Simulation summary

Task: estimate the PBEsol result for the La-Pd-In compound LaPdIn2 (Cmcm, no. 63).
Answer: calculated band gap 0.00 eV

Q: What does HSE06+D3(BJ) give for Au2Ga2S3Se (R3m)?
A: The calculated band gap is 0.00 eV.

Q: What does PBEsol give for lanthanum iridium hydride (LaIrH6) (R-3m, no. 166) (-1.2% (11-20) biaxial strain)?
A: The calculated band gap is 2.22 eV.

Task: estimate the PBEsol+D3 result for CdZnSi2As4 (I-4, no. 82).
Answer: calculated band gap 1.00 eV

Q: What does r²SCAN+SOC give for the Ta-Nb-Zn compound TaNbZn (P4/nmm, no. 129)?
A: The calculated band gap is 0.00 eV.

Q: What does GLLB-SC give for zinc hafnium nitride (ZnHfN2) (P3m1, no. 156)?
A: The calculated band gap is 3.95 eV.

Q: What does DD-PBE0 give for Li2TlAlSe4 (I-4) (-3% biaxial strain in the (001) plane, other dimensions held)?
A: The calculated band gap is 2.59 eV.

Q: What does DD-r²SCANH give for KCaAt3 (P63/mmc)?
A: The calculated band gap is 4.34 eV.

Task: estimate the B3PW91 result for Mg2TeS (Cm, no. 8).
Answer: calculated band gap 2.78 eV

Q: What does PBEsol give for hafnium molybdenum tin sulfide (HfMoSn2S8) (C2/m, no. 12) (+1.5% biaxial (010) strain at constant perpendicular cell length)?
A: The calculated band gap is 0.00 eV.

Q: What does HSE06 give for the Co-Ni compound CoNi3 (R-3m, no. 166) (+1.6% (0001) biaxial strain)?
A: The calculated band gap is 0.00 eV.

Task: estimate the HSE06+D3(BJ) result for HfTiSe2Te2 (Pm, no. 6) (+1.5% biaxial (100) strain at constant perpendicular cell length).
Answer: calculated band gap 0.00 eV

Q: What does PBEsol give for sodium manganese tin telluride (Na2MnSnTe4) (P-4, no. 81)?
A: The calculated band gap is 0.44 eV.

Task: estimate the DD-RSH-CAM result for potassium sodium hydride (K2Na3H5) (C2/m, no. 12).
Answer: calculated band gap 5.93 eV

Task: estimate the r2SCAN result for gamma-TaNO (-0.8% (001) biaxial strain).
Answer: calculated band gap 2.64 eV
Experiment gives unstrained TaNO (C2/m) an optical gap of 2.15 eV (roughly, at an unstated temperature).

Task: estimate the HSE06 result for Ca3Hf3Sb2P4 (P-1, no. 2).
Answer: calculated band gap 0.00 eV